Within r²SCAN, SrReN3 (C2/c) is found to have a volume of 16.9 Å³/atom. the calcium uranium oxide Ca₄U₂O₉ (P3̄c1, No. 165) was studied in r²SCAN+U, where its volume equals 14.9 Å³/atom. Within r²SCAN+U, the strontium yttrium uranium oxide Sr₂YUO₆ (P2₁/c, No. 14) is found to have a volume of 15.4 Å³/atom. Within r²SCAN, IrCu2Ga8 (C2/m) is found to have a volume of 16.2 Å³/atom. Within r²SCAN, LiBiBO3 (P-1) is found to have a volume of 13.6 Å³/atom. Within r²SCAN+rVV10, SrPb3Sn2Se6 (C2/m) is found to have a volume of 28.6 Å³/atom. Within r²SCAN, ZrRhB4 (Pbam) is found to have a volume of 9.5 Å³/atom. Within r²SCAN, hcp platinum (P6₃/mmc, No. 194) is found to have a volume of 15.4 Å³/atom. In experiments on Pt (Fm-3m), the volume is 15.09 Å³/atom (diffraction). La₈RhIrPt₂ intermetallic (P2/m, No. 10) was studied in r²SCAN, where its volume equals 33.2 Å³/atom. the niobium boride Nb₃B₄ (Immm, No. 71) was studied in r²SCAN, where its volume equals 10.5 Å³/atom. Experimentally, Nb3B4 (Immm) has a volume of 10.97 Å³/atom (diffraction). Within r²SCAN, the calcium indium aluminum sulfide Ca₂InAlS₅ (Cmc2₁, No. 36) is found to have a volume of 21.6 Å³/atom. Within r²SCAN+rVV10, Ba2InPbP (P21/m) is found to have a volume of 37.0 Å³/atom.